First-principles data

We ran HSE06 hybrid DFT on Zn2V3O8 [P63mc] and found that its theoretical band-gap energy is 2.38 eV.

When NdCoZn4 [P-6m2] is calculated with r2SCAN meta-GGA, the mean atomic volume is 16.6 Å3/atom.

We ran r2SCAN meta-GGA on Mn2Al5 [P63/mmc] and found that its shear elastic modulus is 74 GPa and its elastic modulus (E) is 180 GPa.

We ran r2SCAN meta-GGA on Zr5Sn4 [P63/mcm] and found that its density is 7.69 g/cc, its decomposition energy ΔEd (compound minus competing phases) is -38 meV atom⁻¹, its atomization energy per atom is 5.23 eV/atom and its N(EF) is 0.48 per eV per atom.

When ScCoAl [Amm2] is calculated with r2SCAN meta-GGA, the mean atomic volume is 15.6 Å3/atom.

Experimentally, Sr2In2O5 (Ima2) has a volume of 15.46 Å³/atom (diffraction). We ran r2SCAN meta-GGA on brownmillerite Sr2In2O5 [Ima2] and found that its mean atomic volume is 15.6 Å3/atom.

We ran r2SCAN meta-GGA on the (111) A15 V3Ge surface and found that its work function is 3.99 eV.

We ran r2SCAN meta-GGA on the (001) FeRhS4 surface [P21/c] and found that its surface energy σ is 0.54 J m⁻².

When tetragonal indium monotelluride is calculated with G0W0@HSE06 with spin-orbit coupling, the E_inv (G0W0, negative for inverted bands) is 1.73 eV and the G0W0 class margin is 1.73 eV.

We ran r2SCAN meta-GGA on ThPt3 [P63/mmc] and found that its density is 18.01 g/cc, its decomposition energy ΔEd (compound minus competing phases) is 14 meV atom⁻¹, its atomization energy per atom is 6.89 eV/atom and its N(EF) is 0.29 per eV per atom.

When the (20-1) FeCo4Al surface [C2/m] is calculated with r2SCAN meta-GGA, the surface energy σ is 2.38 J m⁻².

We ran r2SCAN meta-GGA on the (101) WFe2 surface [I4/mmm] and found that its work function is 4.37 eV.

When a (001)-oriented surface of nickel trialuminide (NiAl3) [Pnma] (ISPIN = 1) is calculated with r2SCAN meta-GGA, the work function is 4.19 eV.

We ran r2SCAN+rVV10 on Pt5InAs [P4/mmm] and found that its magnetic moment is 0.00 μB/atom.

We ran r2SCAN meta-GGA on CoPd7 [I4/mmm] and found that its mean atomic volume is 14.6 Å3/atom.

In the lab, Ca3Ti2O7 (Cmc21) shows a formation enthalpy of -3.4582 eV/atom (298 K). We ran HSE06 hybrid DFT on Ca3Ti2O7 [Cmc21] and found that its ΔEf is -3.23 eV/atom.

When HfNi4P2 [P42/mnm] is calculated with r2SCAN meta-GGA, the bulk modulus K is 216 GPa.

When lithium zinc germanate (Li2ZnGeO4) [Pc] is calculated with AFQMC on cohesion (against r2SCAN), the AFQMC correction to E_coh is 0.03 eV/atom.

When Ni3Sn-type La3Al is calculated with r2SCAN meta-GGA, the shear elastic modulus is 20 GPa and the elastic modulus (E) is 52 GPa.

When Y3Ni2Ga7 [Cmmm] is calculated with r2SCAN meta-GGA, the shear elastic modulus is 56 GPa and the elastic modulus (E) is 140 GPa.

We ran derived from the RPA on the volume (on PBEsol's orbitals) on NaMgBO3 [C2/c] and found that its mass density ρ within the random phase approximation (RPA) is 2.941 g/cc.

We ran PBEsol+DMFT at 600 K with a fixed double counting on MgNi6As4 [P-6m2] and found that its proportion of states on the magnetic ions at the poorer edge of the DMFT band gap, defined as 0 if the gap is absent or set by a broad band is 0.00 %.

When Ba3SrI8 [I4/mmm] is calculated with HSE06 hybrid DFT, the theoretical smallest direct gap is 4.16 eV.

We ran r2SCAN meta-GGA on the (301) Ca2GaGeN surface [P21/m] and found that its surface energy σ is 0.84 J m⁻².